Simulation summary

In experiments on O4PY (I41/amd), the optical gap is 8.55 eV (powder, 7 K, exciton peak in VUV luminescence excitation spectrum).
Q: What does HSE06 give for xenotime O₄PY?
A: The calculated least direct gap is 8.10 eV and the calculated band gap with spin-orbit coupling is 7.87 eV.

Q: What does r²SCAN give for BeN₂Si [Pmc2₁]?
A: The calculated least direct gap is 6.21 eV.

Measurements on GeS2 (orthorhombic, Fdd2) find a density of 3.01 g/cm³. Measurements on GeS2 (phase not stated) find a band gap of 3.4 eV.
Q: What does HSE06+D3 give for 1T-GeS₂?
A: The calculated least direct gap is 2.11 eV, the calculated band gap with spin-orbit coupling is 1.47 eV, the density is 4.04 g/cm³ and the energy above competing phases is 93 meV/atom.

Task: estimate the HSE06 result for Al₄Gd₄O₁₁ [Pm].
Answer: calculated least direct gap 2.51 eV

Q: What does HSE06 give for CdGe₄SSi₄ [R3m]?
A: The calculated least direct gap is 1.29 eV.

Task: estimate the HSE06 result for CaNb₂O₄ [Pbcm].
Answer: calculated least direct gap 2.36 eV and calculated band gap with spin-orbit coupling 2.14 eV

Q: What does HSE06 give for Hg₂MoO₄ [P2/c]?
A: The calculated least direct gap is 3.20 eV and the calculated band gap with spin-orbit coupling is 2.62 eV.

Q: What does HSE06 give for Ga4SiS4 [I-4]?
A: The calculated least direct gap is 3.02 eV, the density is 3.60 g/cm³ and the energy above competing phases is 48 meV/atom.

Q: What does HSE06 give for O₇Pb₂Ta₂ [Cmc2₁]?
A: The calculated least direct gap is 4.26 eV.

Q: What does r2SCAN+U give for La2VO5 [Pnma]?
A: The calculated least direct gap is 1.49 eV.

Q: What does HSE06 give for MgZn5N4 [C2]?
A: The calculated least direct gap is 1.30 eV, the density is 5.94 g/cm³ and the energy above competing phases is 113 meV/atom.

Q: What does HSE06 give for Mg₁₃S₆Se₇ [P6₃]?
A: The calculated least direct gap is 3.96 eV.

As measured, S2Sn (P-3m1) has a smallest direct gap of 2.88 eV (CdI2 type, single crystal, forbidden direct transitions, optical absorption) and a band gap of 2.2 eV (CdI2 type, berndtite).
Task: estimate the HSE06 result for berndtite (S₂Sn) [P-3m1].
Answer: calculated least direct gap 2.74 eV and calculated band gap with spin-orbit coupling 2.32 eV

Q: What does PBEsol give for Cs3Cu5O4 [C2/m]?
A: The calculated least direct gap is 1.16 eV and the calculated band gap with spin-orbit coupling is 0.85 eV.

Task: estimate the HSE06 result for As₂F₇HfPr₃ [P-3] (remark: 4f levels left out).
Answer: calculated least direct gap 1.35 eV

Task: estimate the HSE06 result for S₇Sc₃Ta [R-3].
Answer: calculated least direct gap 1.37 eV